HSE run on La4Sc4SeS (C2/m), in the unit cell of La4Al4SeS finished: calculated energy gap = 0.00 eV
HSE run on In3NP2 (Imm2) finished: calculated energy gap = 0.27 eV
GW (G0W0 from r2SCAN) run on Al2CO (R-3m) finished: calculated energy gap = 2.19 eV
r²SCAN run on MgHgZn2S4 (R3m) finished: calculated energy gap = 1.35 eV
LDA run on Ti5Ga (Cmmm), uniaxially strained by +1% along [001] finished: calculated energy gap = 0.00 eV
HSE run on Cd2Hg3S2Te3 (R3m) finished: calculated energy gap = 0.00 eV
TM run on RbLaF4 (P4/mmm) finished: calculated energy gap = 6.28 eV
HSE run on Ga2Al3PSb4 (R3m) finished: calculated energy gap = 0.64 eV
HSE run on HfZn7 (Fm-3m) finished: calculated energy gap = 0.00 eV
GGA-PBEsol run on GeZr2O6 (Cm) finished: calculated energy gap = 2.62 eV
GGA-PBEsol run on rhombohedral LaCuO3, uniaxially strained by +1.2% along [11-20] finished: calculated energy gap = 0.00 eV
DD-PBE0 run on AgMg2GaO4 (I-42m), +3.38% shear deformation between [001] and [100] finished: calculated energy gap = 3.34 eV
rSCAN run on VB2 (R-3m), uniaxial ε_[0001] = +1.6%, ε_⊥ = 0 finished: calculated energy gap = 0.00 eV [expt.: unstrained VB2 (P6/mmm): band gap 0 eV (a metal, no gap)]
rSCAN run on MgCd7Te8 (P3m1) finished: calculated energy gap = 1.35 eV
r²SCAN run on 4H-SiC, uniaxially strained by +1.6% along [11-20] finished: calculated energy gap = 2.48 eV [expt.: unstrained SiC (4H polytype, P63mc): band gap 3.26 eV]
LDA run on VTiSiC3 (P3m1), pressure: 6 GPa finished: calculated energy gap = 0.00 eV
HISS run on GaB4N4Sb (Imm2) finished: calculated energy gap = 0.00 eV
AM05 run on GeSiO4 (I4_1md), uniaxial ε_[110] = +2%, ε_⊥ = 0 finished: calculated energy gap = 2.78 eV
GGA-PBEsol run on Ta2V3Nb (R-3m) finished: calculated energy gap = 0.00 eV
DD-RSH-CAM run on MgZrO3 (Imma) finished: calculated energy gap = 6.00 eV
r²SCAN run on CdSn3O4 (Pmm2) finished: calculated energy gap = 0.00 eV
r2SCAN+rVV10 run on CoB (P6_3/mmc), in the unit cell of IrB finished: calculated energy gap = 0.00 eV [expt.: unstrained CoB (Pnma): band gap 0 eV (a metal, no gap)]
rSCAN run on Sn4SeTe3 (P4/mmm) finished: calculated energy gap = 0.00 eV
WC run on LiScPtSi (F-43m), +1% isotropic strain within the (001) plane finished: calculated energy gap = 1.18 eV